DFT results

With r²SCAN, we obtain for InSeF (space group P63mc) (remark: doubtful) a mean electronic dielectric constant ε∞ of 7.276 and a directionally averaged long-wavelength refractive index of 2.697.
With PBEsol, we obtain for MnFe2Co (space group I4/mmm) (remark: doubtful) an isotropic aggregate VP of 6.441 km/s, an aggregate shear-wave velocity VS of 3.938 km/s and a Debye characteristic temperature from elastic data of 590.6 K.
Calculations on AgCu5 (space group P4/mmm) (at 20 GPa) with r²SCAN+D3(BJ) yield a V/N of 11.1 A^3/atom.
With M06, we obtain for MgGa2Te3Se (space group P1) a calculated lowest direct band-gap energy E_dir of 2.888 eV.
With GAM, we obtain for Au2GeSe2Te (space group Imm2) a formation energy of -0.04 eV per atom.
Calculations on BaSrCa2Sb2O (space group I4mm) with HSE06 (remark: without LO-TO splitting) yield a highest optical phonon frequency at Γ of 306 cm-1.
Calculations on W2IrNi (space group Pmm2) with HSE06 yield a V/N of 14.0 A^3/atom.
With HISS, we obtain for PbHgSeTe (space group P-6m2) a calculated energy band gap of 0.00 eV.
With MACE-MPA-0 (machine-learned potential), we obtain for CsMg4PAs2 (space group P4/mmm) (pressurized to 3 GPa) (remark: without LO-TO splitting) a highest optical phonon frequency at Γ of 306 cm-1.
Calculations on IrNiCu (space group I4mm) with HSE06 yield a V/N of 12.3 A^3/atom.
Experimentally, unstrained BaAl2O4 (P6322) has a volume of 14.88 Å³/atom (diffraction). Calculations on barium aluminate (space group C2) (under uniaxial strain of -1.2% in the [001] direction) with PET-OMat-S (machine-learned potential) yield a V/N of 15.3 A^3/atom.
Calculations on CdGaAsS (space group R3m) ((0001) plane strained biaxially by -1%) with GW (G₀W₀@HSE06) yield a calculated energy band gap of 1.79 eV.
Calculations on Y3GaO (space group Pm-3m) with HISS yield a V/N of 20.5 A^3/atom.
Calculations on ordered Al3Mo0.5W0.5Co2 (space group I4/mmm) with PET-OMat-S (machine-learned potential) yield a formation energy of -0.39 eV per atom.
In experiments on CrSi2 (P6222), the bulk modulus is 172 GPa (single crystal). With PET-OMat-S (machine-learned potential), we obtain for CrSi2 (space group Fddd) a bulk elastic modulus of 196 GPa.
With r²SCAN+D3(BJ)-ATM, we obtain for CuTaO3 (space group C2/m) (remark: without LO-TO splitting) a highest optical phonon frequency at Γ of 927 cm-1.